Calculated properties

[MS0] Mo3Se8V (Imm2, No. 44) (remark: doubtful: it includes the strain energy of another functional's geometry): E_form = -0.6 eV/atom
[PBEsol] CaCo4Mg (F-43m, No. 216): E_form = 0.1 eV/atom
[BLYP] Zr3Ti3Sn2 (P-6m2) (remark: doubtful: it includes the strain energy of another functional's geometry): E_form = -0.1 eV/atom
[PET-OMat-S (machine-learned potential)] RhTaW2 (Fm-3m, No. 225): E_form = 0.2 eV/atom
[MS-B86bl] hexagonal Cr2N: E_form = -0.1 eV/atom; vs lab value: formation enthalpy = -0.448 eV/atom
[r2SCAN] C4MoNbSi2 (P3m1, No. 156) (remark: doubtful: it includes the strain energy of another functional's geometry): E_form = 0.0 eV/atom
[PBEsol] O12SiSnW2Zn2 (P-3, No. 147): E_form = -2.0 eV/atom
[r2SCAN] InLaSeTe (Pm, No. 6): E_form = -1.4 eV/atom
[r2SCAN+rVV10] Ni3Sn-type InNi3: E_form = -0.1 eV/atom; vs lab value: formation enthalpy = -47.1 kJ/mol (at 298 K)
[PET-OMAD-S (machine-learned potential)] Ge3SiTa2 (C2, No. 5): E_form = -0.4 eV/atom
[optB86b-vdW] Mo6C5 (C2/m) (remark: doubtful: it includes the strain energy of another functional's geometry): E_form = 0.0 eV/atom
[PBEsol+D3(BJ)] AuGaZn2 (P4/mmm, No. 123): E_form = -0.1 eV/atom